crystal, space group, case, method, remark, result, experiment
Mg4Zn3O7, R-3m, +2.25% uniaxial strain along [0001], MACE-MPA-0 (machine-learned potential), -, strain energy per atom 4.148 meV/atom; uniaxial tensile stress (negative in compression) 6.011 GPa, -
GaGe2SbTe5, "P3m1, no. 156", in the unit cell of ScGe2SbTe5, rev-vdW-DF2, -, computed band gap 0.0 eV, -
LiLu4S8Sc, "F-43m, no. 216", in the unit cell of LiLu4AlS8, optB88-vdW, -, conduction-band effective mass 0.52 m_e, -
Ge4Li9, "P63/mmc, no. 194", -1.2% [0001] uniaxial strain, PET-MAD-S 1.6 (machine-learned potential), -, volume per atom 15 Å³/atom, unstrained Ge4Li9 (Cmcm): volume = 16.61 Å³/atom (diffraction)
CoLiO4Pt, "Imma, no. 74", -, PBE+U, -, volume per atom 11 Å³/atom, -
GeP, -, "sheet, +1% biaxial strain in its plane", DFT (LDA), -, reciprocal of the direction-averaged inverse hole effective mass 2.214 m_e, -
Ba3O9Ti2Zr, "Pmm2, no. 25", +2% [001] uniaxial strain, SCAN, doubtful, reciprocal of the direction-averaged inverse hole effective mass 1.378 m_e, -
HfWO5, I4mm, -, DFT (PBE), doubtful, reciprocal of the direction-averaged inverse hole effective mass 1.620 m_e, -
GeMo2Si5W, "Cm, no. 8", "-3.6% strain along the [010] axis, no transverse cell relaxation", DFT (LDA), -, density of states within about 0.2 eV of the Fermi energy 0.098 states/eV per atom, -
ordered Ge0.125Si0.875, "Pm, no. 6", -, DFT (r2SCAN), -, volume per atom 20 Å³/atom, -
elemental silicon (Si), -, atomically thin sheet, MS2, doubtful, work function 4.5 eV, -
AsIPb2, "Amm2, no. 38", -, rev-vdW-DF2, -, volume per atom 33 Å³/atom, -
BaCa2O12SrTi4, "I4/mmm, no. 139", under biaxial strain of +2% in the (001) plane, DFT (r2SCAN), -, computed band gap 2.2 eV, -
FeCo9, Amm2, at 1.5 GPa, PET-OMat-S (machine-learned potential), -, volume per atom 11 Å³/atom, -
magnesium metasilicate (MgSiO3), "Cm, no. 8", under biaxial strain of +0.75% in the (100) plane, DFT (PBEsol), -, computed minimum vertical band gap 1.669 eV, "unstrained MgSiO3 (enstatite, Pbca): band gap = 8.8 eV (300 K, normal-incidence specular reflectance)"
ordered In0.5Ga0.5Se, "P63mc, no. 186", -, PBE+D3(BJ), -, lowest q = 0 optical phonon frequency ν_opt (minus sign if imaginary) 18.91 1/cm, -
white tin (elemental tin), -, pressure: 2 GPa, DFT (PBEsol), -, computed band gap 0.0 eV, "Sn (I41/amd) at ambient pressure: band gap = 0 eV (a metal, no gap)"
BrNNb, "P-3m1, no. 164", -, PBE+D3(BJ), -, formation energy per atom -0.6 eV atom⁻¹, -
Y4BiAsO4, C2/m, -1.5% uniaxial strain along [010], DFT (PBEsol), -, volume per atom 19 Å³/atom, -
Al3Pt2, "P-3m1, no. 164", -, PET-OMAD-S (machine-learned potential), -, volume per atom 16 Å³/atom, -
Mn2Sn3Sr2Zn, "I4mm, no. 107", -, SevenNet-0 (machine-learned potential), -, stiffness matrix element C44 14.53 GPa, -
ordered AlSb0.75As0.25, "P-43m, no. 215", -, MACE-MPA-0 (machine-learned potential), -, bulk elastic modulus 56 GPa, -
CoRhAl2, P4/mmm, -, DFT (PBE), -, stiffness matrix element C12 130.3 GPa; stiffness matrix element C13 124.5 GPa; stiffness matrix element C33 317.7 GPa; stiffness matrix element C44 121.8 GPa; maximum atom-resolved spin moment 0.327 μ_B; Poisson's ratio (Hill) 0.258, -
Ag3AuSn4, "Pmma, no. 51", -, DFT (PBEsol), -, density of states within about 0.4 eV of the Fermi energy 0.353 states/eV per atom, -
CuLiS3Zr, "Cmcm, no. 63", under biaxial strain of +1.5% in the (001) plane, DFT (PBE), -, computed band gap 0.6 eV, -
Sn2Si4As3P3, -, sheet, DFT (r2SCAN), -, ionization potential 5.8 eV, -
BFN (Ba2FeNbO6), "P4/mmm, no. 123", under biaxial strain of +1% in the (001) plane, PET-OMat-S (machine-learned potential), -, strain energy per atom 2.441 meV/atom; avg. in-plane stress (+ = tension) 2.730 GPa, -
lanthanum copper oxyselenide (LaCuOSe), "P4/nmm, no. 129", in the unit cell of LaCuOS, DFT (PBEsol), -, reciprocal of the direction-averaged inverse hole effective mass 0.487 m_e, "LaCuOSe (P4/nmm): hole mass = 1.6 m_e (1.7e+21 carriers per cm³, 298 K, Mg-doped, degenerate p-type, epitaxial film, free-carrier absorption)"
ordered W0.5Mo0.5Si2, "Cmme, no. 67", -, DFT (PBEsol), -, density of states within about 0.4 eV of the Fermi energy 0.120 states/eV per atom, -
BiCr2O6Y, "R3, no. 146", under biaxial strain of +1.2% in the (0001) plane, DFT (PBE), -, magnetization M 0.6 μ_B/atom, -
C6MoSi2Ti3, "C2, no. 5", under biaxial strain of -2% in the (001) plane, DFT (PBEsol), -, volume per atom 12 Å³/atom, -
NiO4Ta, "Cmmm, no. 65", -, DFT (PBEsol), -, density of states within about 0.2 eV of the Fermi energy 0.395 states/eV per atom; near-EF spin polarization 10.92 %; maximum atom-resolved spin moment 0.880 μ_B, -